DFT results

Task: estimate the PBEsol+D3 result for Sr<sub>3</sub>AsSb in No. 59.
Answer: bulk modulus 38 GPa

Q: What does TM give for a (001)-oriented film of RhSb (about 10 Å thick, with As for the outermost Sb)?
A: The work function is 4.9 eV.

Task: estimate the HSEsol result for WMoSTe<sub>3</sub> in No. 11.
Answer: calculated smallest direct gap 1.349 eV and median energy of the optical transitions 3.820 eV

Task: estimate the r2SCAN+D3(BJ) result for the (100) face of Ga<sub>3</sub>Al<sub>2</sub>P<sub>5</sub> in No. 5 (17.2 Å film).
Answer: electron affinity 3.5 eV

Task: estimate the HSE12s result for the (110) surface of LaOH in F-43m (11.9 Å film).
Answer: calculated smallest direct gap 4.426 eV

Q: What does WC give for ZrNbTiGe2 in Cmmm?
A: The density of states within about 0.4 eV of the Fermi level is 0.656 states/eV per atom.

Task: estimate the PET-OMat-S (machine-learned potential) result for MgLa<sub>12</sub>In<sub>3</sub> in No. 123.
Answer: formation energy -0.2 eV/atom

Task: estimate the HSE06 result for a two-dimensional structure of HfTiV<sub>2</sub>Se<sub>8</sub> (remark: doubtful).
Answer: work function 5.7 eV

Task: estimate the PBEsol+DMFT result for Ag substituting for Ni (site 1 of 2) in Pd5Ni3 in P4/mmm (16.7% Ag).
Answer: largest lasting moment of a d shell in the paramagnet 0.851 μB and largest instantaneous moment of a d shell 1.062 μB

Task: estimate the SOGGA result for the (11-20) face of RbLiSnF<sub>6</sub> in No. 149 (8.1 Å film) (remark: doubtful: it includes the strain energy of another functional's geometry).
Answer: surface energy 0.7 J/m2

Q: What does LDA give for a neutral In-on-Zr antisite in ZrIn6 in Fm-3m (28-atom cell, In-rich)?
A: The formation energy is 1.2 eV.

Q: What does PBEsol give for tetragonal Fe<sub>2</sub>B?
A: The density of states within about 0.4 eV of the Fermi level is 0.861 states/eV per atom, the spin polarisation near the Fermi level is -7.44 % and the largest spin moment on one atom is 1.754 μB.
In the lab, it shows an ordered moment of 1.9 μB (tetragonal CuAl2-type, for Fe).

Q: What does PBEsol give for Na9Ta2VTe12 in P3m1 (remark: doubtful: the cell and its end members may not have kept one structure)?
A: The energy of mixing from Na3VTe4 and Na3TaTe4 in the I-43m structure is 0.952 meV/atom.

Q: What does HSE06 give for the (100) face of Ti<sub>5</sub>As<sub>2</sub>S in No. 55 (10.2 Å film)?
A: The work function is 3.6 eV.

Task: estimate the CHGNet 0.3.0 (machine-learned potential) result for the (100) face of PuMn<sub>2</sub>Si<sub>2</sub> in No. 139 (5.7 Å film).
Answer: surface energy 1.0 J/m2

Task: estimate the HSE06 result for a neutral Si-on-Sn antisite (next to 3 Ge and 1 Si) in SnGeSi4 in P3m1 (36-atom cell, from the pure elements) (remark: doubtful: it includes the strain energy of another functional's geometry).
Answer: formation energy -0.6 eV